Computed values

We ran GGA-PBEsol on trigonal BaSb2O6 (P-31m, no. 162) (remark: doubtful: it includes the strain energy of another functional's geometry) and found that its formation energy from the elements is -2.00 eV/atom.
When monoclinic CsH2PO4 (P2_1/m, no. 11) is calculated with GGA-PBE, the formation energy from the elements is -1.83 eV/atom. Measurements on it find a formation enthalpy of -374 kcal/mol (298 K).
When a (110) film of NiAl (about 14 Å thick, with Fe for the outermost Al) is calculated with GGA-PBEsol, the magnetic moment per atom is 0.52 Bohr magnetons per atom.
We ran PBE+D3(BJ) on a Cd atom occupying a Ga lattice site in trigonal GaIn2P2As (P3m1, no. 156) (substitution level 1/4) and found that its substitution energy is 1.17 eV.
When a Ga atom occupying an Al lattice site (site 7 of 8) in tetragonal Sc-Hf-Al compound ScHf3Al12 (P4mm, no. 99) (substitution level 1/24) is calculated with GGA-PBE, the lattice constant a is 4.006 angstrom, the unit-cell parameter c is 17.22 angstrom, the mean distance between the dopant and its 12 nearest neighbours is 2.936 angstrom and the atomic volume change ΔΩ/Ω0 is -0.047 %.
We ran r²SCAN on In substituting for Al in GaAlP2 (P-4m2) (1 in 8) (remark: doubtful: it includes the strain energy of another functional's geometry) and found that its substitution energy is 0.87 eV.
We ran GGA-PBE on antiperovskite Ca3SnO and found that its volume per atom is 22.8 Å3/atom. When Ca3SnO (Pm-3m) is measured, the volume is 22.59 Å³/atom (diffraction).
When wurtzite GaN is calculated with GGA-PBEsol, the calculated bandgap energy is 1.78 eV. In experiments on it, the band gap is 3.3 eV (wurtzite).
We ran PBE+D3(BJ) on trigonal tin oxide SnO2 (P-3m1, no. 164) and found that its lattice constant a is 3.225 angstrom, its unit-cell parameter c is 4.561 angstrom, its density is 6.094 g/cc, its average nearest-neighbor distance is 2.119 angstrom and its average layer-to-layer distance is 4.561 angstrom. Measurements on SnO2 (cassiterite, tetragonal, P42/mnm) find a density of 6.992 g/cm³ (X-ray).
When a neutral C-site vacancy in trigonal Ti2HfCN2 (P-3m1, no. 164) (vs. pure elements, 24 atoms/cell) is calculated with PET-MAD-S 1.6 (machine-learned potential), the E_f is 1.82 eV.
When neutral O at an interstitial site in orthorhombic niobium tungsten rhenium sulfide NbW2ReS8 (Pmm2, no. 25) (vs. pure elements, 24 atoms/cell) is calculated with rev-vdW-DF2, the E_f is 0.82 eV.
When a freestanding sheet of monoclinic tantalum palladium sulfide Ta2PdS6 (C2/m, no. 12) (2 ML) is calculated with rev-vdW-DF2, the electron work function is 5.63 eV.
We ran EAM (force field) on orthorhombic Co-Ni-Cu compound CoNiCu2 (Pmmm, no. 47) and found that its bulk modulus is 146 GPa.
When hexagonal tungsten molybdenum nitride WMo2N3 (11-20) (P-6m2, no. 187) (thickness t = 8.5 Å) is calculated with PET-MAD-S 1.6 (machine-learned potential), the E_surf is 2.09 J/m^2.
We ran GGA-PBEsol on a neutral Al vacancy (site 2 of 3) in InGa2Al3N6 (Pm) (24-atom cell) (remark: doubtful: the moment doesn't fit the electron count, so bands are partly filled on this k-mesh) and found that its net spin magnetic moment per cell is 2.63 μB and its maximum atom-resolved spin moment is 0.473 μB.
We ran PET-OMAD-S+D3(BJ) (machine-learned potential) on cubic ReSTe (001) (F-43m, no. 216) (thickness t = 15.0 Å) and found that its E_surf is 1.02 J/m^2.
When the (001) surface of Ta2Nb2Mo2C3 (C2/m) (20.9 Å film) is calculated with GGA-PBEsol, the average nearest-neighbor distance is 2.134 angstrom, the film thickness t from the outermost nuclear positions is 18.82 angstrom and the minimum atomic pair distance r_min is 2.115 angstrom.
When neutral H at an interstitial site in trigonal Na3Cl2I (P-3m1, no. 164) (+2.4% biaxial epitaxial strain on (0001) (ordered-phase indexing), 24-atom simulation cell) is calculated with GGA-PBEsol, the calculated HOMO-LUMO gap is 1.180 eV.
We ran rev-vdW-DF2 on a sheet of SnMgO2 (Aem2) (1 layer) and found that its hole conductivity effective mass (directional harmonic mean) is 1.613 m₀.
When a neutral Mg vacancy (site 1 of 3) in Mg2ZnO3 (P2/m) (24-atom cell, from the pure elements) is calculated with LDA, the E_f is 8.27 eV.
When tetragonal LaOCl (100) (P4/nmm, no. 129) (thickness t = 10.3 Å) is calculated with PBE+D3(BJ), the E_vac − E_CBM is 1.57 eV.
When cubic PbF2 is calculated with GGA-PBE, the calculated widest gap in the density of states around EF is 4.259 eV and the calculated HOMO-LUMO gap is 4.259 eV. When it is measured, the band gap is 5.0 eV (cubic).
We ran r²SCAN+rVV10 on a Si atom occupying an In lattice site (next to 1 In and 3 Se) in trigonal In3GaTeSe3 (P3m1, no. 156) (x_Si = 8.33%) and found that its calculated widest gap in the density of states around EF is 0.358 eV and its calculated HOMO-LUMO gap is 0.000 eV.
When a sheet of InGaS2 (P-3m1) (2 layers) is calculated with PBE+D3, the hole conductivity effective mass (directional harmonic mean) is 5.365 m₀.